Simulation summary

rhombohedral IrO3 in R-3c; r2SCAN meta-GGA; density: 9.37 g/cm³; energy above competing phases: 110 meV/atom; cohesive energy: 4.52 eV/atom; states at Fermi level: 0.44 per eV per atom
NbV2O6 in P1; r2SCAN meta-GGA (remark: not an altermagnet); spin polarisation of a current along its best direction: 0.00 %; largest altermagnetic splitting: 0.00 eV; mean altermagnetic splitting: 0.000 eV
CdZnSi2P4 in I-4; HSE06 hybrid DFT; net magnetic moment: 0.00 μB per atom
trigonal GdZnGaGe2 in P3m1; r2SCAN meta-GGA (remark: the magnetic order is undecided); net magnetic moment: 1.40 μB per atom
Hf2Co in Fd-3m; DFT-LDA; formation energy: -0.31 eV per atom
orthorhombic BaCrF5 in P212121; r2SCAN+DMFT at 600 K, paramagnetic; largest instantaneous local moment along one axis by DMFT: 3.00 μB; paramagnet's largest lasting local moment along one axis by DMFT: 2.92 μB
orthorhombic SrPdIn3(212) surface in Pnma; r2SCAN meta-GGA; surface energy: 0.73 J/m²
tetragonal TbMn2Ge2(103) surface in I4/mmm; r2SCAN meta-GGA; work function: 3.93 eV
tetragonal CuZn2GaTe4(110) surface in I-42m; r2SCAN meta-GGA; surface energy: 0.34 J/m²
cubic TaGe(201) surface in P213; r2SCAN meta-GGA; work function: 4.33 eV
orthorhombic Sc3P in Cmcm, no spin; r2SCAN meta-GGA; shear modulus: 52.6 GPa; Young's modulus: 129 GPa
rhombohedral Sc3AlO6 in R-3; r2SCAN meta-GGA; net magnetic moment: 0.00 μB per atom
tetragonal CuGa2AsTe2 in I-4m2; HSE06 hybrid DFT; calculated band gap: 0.94 eV
CoSn3 in Cmce, no spin; r2SCAN+rVV10; volume: 20.3 Å³ per atom
TiVGeC in P63mc; r2SCAN meta-GGA (remark: the magnetic order is undecided); net magnetic moment: 0.12 μB per atom
B20 RuGe in P213; evGW0 from r2SCAN; least direct gap by evGW0: 0.44 eV [lab value: band gap 0.15 eV (B20 cubic, ceramic, electrical resistivity)]